Calculated properties

Compound	Space group	System	observed	Functional	Remark	Result
monoclinic CaBO2(OH)	P21/c	(001) surface	-	r2SCAN	-	surface energy 0.7 J/m^2
orthorhombic Bi2MoO6	Cmce	-	-	HSE06	-	calculated minimum direct energy gap 1.19 eV
cubic MgF2	Pa-3	-	MgF2 (P42/mnm): density = 3.13 g/cm³ (given as specific gravity), cohesive energy = 5.08 eV per atom	r2SCAN	-	density 3.44 g/cc; decomposition energy ΔEd (compound minus competing phases) 57 meV per atom; cohesive energy Ec 4.93 eV per atom
hexagonal Fe2(SeO3)3	P63/m	-	volume = 14.04 Å³/atom (293 K, diffraction)	HSE06	-	cell volume per atom 15 Å³ per atom
MnCo6Al5	Cmmm	-	-	r2SCAN	-	bulk modulus B 179 GPa
cubic V2MoRe	Fm-3m	-	-	r2SCAN	-	formation energy from the elements -0.3 eV per atom
hexagonal RuRh(10-10) surface	P-6m2	-	-	r2SCAN	-	surface energy 2.8 J/m^2
trigonal BaSr2MgSi2O8	P-3m1	-	-	r2SCAN	-	density 4.72 g/cc; decomposition energy ΔEd (compound minus competing phases) -16 meV per atom; cohesive energy Ec 6.07 eV per atom
half-Heusler ZrPdPb	-	-	-	the relaxation of a second structure type (r2SCAN)	-	DFT band gap in the ZrBeSi-type structure 0.00 eV
Ba3Si4P6	P21/m	-	-	r2SCAN	-	rigidity modulus 34 GPa; Young's modulus E 86 GPa
tetragonal PdCrTiO6	P42nm	transition: Curie	-	HSE06 fit to orders	-	paramagnetic Curie temperature θp by energy-mapping analysis with HSE06 -12 K
monoclinic PaCF	C2/m	-	-	r2SCAN	-	formation energy from the elements -2.0 eV per atom
hexagonal Tm2IrGa3	P63/mmc	-	-	r2SCAN	4f levels left out	calculated Eg 0.0 eV
tetragonal BaLa2Y2O7	P42/mnm	-	-	HSE06	-	formation energy from the elements -3.4 eV per atom
La2Mn3Cu9As7	P-6	-	-	r2SCAN	-	formation energy from the elements -0.4 eV per atom
monoclinic Sc6AsS5	C2/m	-	-	r2SCAN	-	magnetization M 0.0 μB/atom
tetragonal Pt9In2Bi	P4/mmm	-	-	r2SCAN	-	magnetization M 0.0 μB/atom
orthorhombic IrCuB	Fdd2	-	-	the RPA on formation and cohesion (on r2SCAN's orbitals)	-	cohesive energy E_coh from ACFDT-RPA 5.53 eV per atom; formation energy in the random phase approximation -0.16 eV per atom
tetragonal Si2BP	I-42d	-	-	a photovoltaic cell's simulation (drift-diffusion, with HSE06's gap and AMSET on r2SCAN's bands)	-	η_cell under lamp irradiation 0 %
L10 TiRh	-	-	volume = 14.60 Å³/atom (diffraction)	r2SCAN	-	cell volume per atom 15 Å³ per atom
monoclinic Y2O2(O2)	C2/m	(11-1) surface	-	PBEsol	-	surface energy 0.9 J/m^2
monoclinic GaAl2N3	Cm	-	-	r2SCAN	-	cell volume per atom 11 Å³ per atom
rhombohedral Ba3Sb2O8	R-3m	-	-	AFQMC on cohesion (against r2SCAN)	-	AFQMC correction to the cohesive energy -0.03 eV per atom
Cu11O2(AsO4)6	P-1	-	-	r2SCAN+U	-	rigidity modulus 46 GPa; Young's modulus E 118 GPa